Cu2SSe (space group P3m1) | GGA-PBEsol | lattice parameter a: 3.800 Å | c: 16.91 Å | theoretical density: 5.610 g/cc | mean distance to the closest neighbouring atom: 2.286 Å | shortest Cu–neighbor distance in the first coordination shell: 2.264 Å | maximum distance from Cu to its first-shell neighbors: 2.771 Å
DyEuNi2Pb (space group P42/mnm, #136) | PBE+U | lattice parameter a: 7.507 Å | c: 7.714 Å
AgCoVO4 (space group Pnma, #62) | PBE+U | lattice parameter a: 9.544 Å | b lattice parameter: 6.788 Å | c: 5.366 Å
LaLuO3 (space group P-3m1, #164) | GGA-PBE | lattice parameter a: 3.773 Å | c: 11.83 Å | theoretical density: 8.238 g/cc | mean distance to the closest neighbouring atom: 2.325 Å | shortest La–neighbor distance in the first coordination shell: 2.304 Å | maximum distance from La to its first-shell neighbors: 2.703 Å
cubic CoSe2, under uniaxial strain of +2% in the [111] direction | GGA-PBEsol | lattice parameter a: 5.754 Å | theoretical density: 7.564 g/cc | mean distance to the closest neighbouring atom: 2.370 Å | shortest Se–neighbor distance in the first coordination shell: 2.361 Å | maximum distance from Se to its first-shell neighbors: 2.601 Å | avg. transverse strain εT: -0.524 % [experiment: unstrained CoSe2 (C2 (pyrite type), Pa-3): a = 5.85 Å; unstrained CoSe2 (trogtalite, Pa-3): density = 7.12 g/cm³ (calculated from X-ray cell)]
Pb2HfSnO6 (space group P4mm, #99), (001)-plane biaxial strain: +1% | GGA-PBEsol | lattice parameter a: 4.146 Å | c: 8.178 Å | theoretical density: 9.540 g/cc | mean distance to the closest neighbouring atom: 2.145 Å | shortest Sn–neighbor distance in the first coordination shell: 1.992 Å | maximum distance from Sn to its first-shell neighbors: 2.085 Å
SrNbNi4O8 (space group P4/m, #83) | PBE+U | lattice parameter a: 6.348 Å | c: 4.163 Å
Sc2TaNbO8 (space group I-4, #82), (001)-plane biaxial strain: -3% | r²SCAN | lattice parameter a: 4.845 Å | c: 10.69 Å | theoretical density: 6.506 g/cc | mean distance to the closest neighbouring atom: 1.909 Å | shortest Ta–neighbor distance in the first coordination shell: 1.877 Å | maximum distance from Ta to its first-shell neighbors: 1.877 Å
Mg3MnTe4 (space group P-4m2), +1.5% biaxial strain in the (001) plane | GGA-PBE | lattice parameter a: 4.630 Å | c: 12.64 Å | theoretical density: 3.912 g/cc | mean distance to the closest neighbouring atom: 2.792 Å | shortest Mg–neighbor distance in the first coordination shell: 2.821 Å | maximum distance from Mg to its first-shell neighbors: 2.827 Å
SrTiO3 (space group P63/mmc, #194) | GGA-PBE | lattice parameter a: 5.622 Å | c: 13.86 Å | theoretical density: 4.821 g/cc | mean distance to the closest neighbouring atom: 2.099 Å | closest interatomic contact involving titanium: 1.916 Å [experiment: SrTiO3 (tausonite, cubic perovskite, Pm-3m): density = 5.12 g/cm³]
Y2Co5Si4 (space group Cmce, #64) | GGA-PBE | lattice parameter a: 9.102 Å | b lattice parameter: 13.26 Å | c: 5.285 Å
TaReS4 (space group P-6m2, #187), pressurized to 6 GPa | r²SCAN+rVV10 | lattice parameter a: 3.228 Å | c: 11.36 Å | theoretical density: 8.027 g/cc | mean distance to the closest neighbouring atom: 2.409 Å | ⟨dNN⟩ (Ta site, 6-fold coordination): 2.438 Å
Sn6O (space group P-31m, #162) | rev-vdW-DF2 | lattice parameter a: 6.065 Å | c: 5.371 Å | theoretical density: 7.069 g/cc | mean distance to the closest neighbouring atom: 2.486 Å
EuOs2B2 (space group Fddd, #70) | PBE+U | lattice parameter a: 6.570 Å | b lattice parameter: 9.274 Å | c: 10.12 Å
AuTe2I (space group Pmma, #51), under uniaxial strain of -0.8% in the [010] direction | r²SCAN | lattice parameter a: 13.03 Å | b lattice parameter: 4.059 Å | c: 4.817 Å | theoretical density: 7.552 g/cc | mean distance to the closest neighbouring atom: 2.888 Å | shortest Au–neighbor distance in the first coordination shell: 2.707 Å [experiment: AuTe2I (Pmma): a = 12.579, b = 4.056, c = 4.741 Å (diffraction, on the paper's own axes)]
Nb4CN3 (space group Imm2), +3.6% uniaxial strain along [010] | GGA-PBEsol | lattice parameter a: 2.939 Å | b lattice parameter: 11.80 Å | c: 5.090 Å | theoretical density: 8.010 g/cc | mean distance to the closest neighbouring atom: 2.243 Å | shortest C–neighbor distance in the first coordination shell: 2.240 Å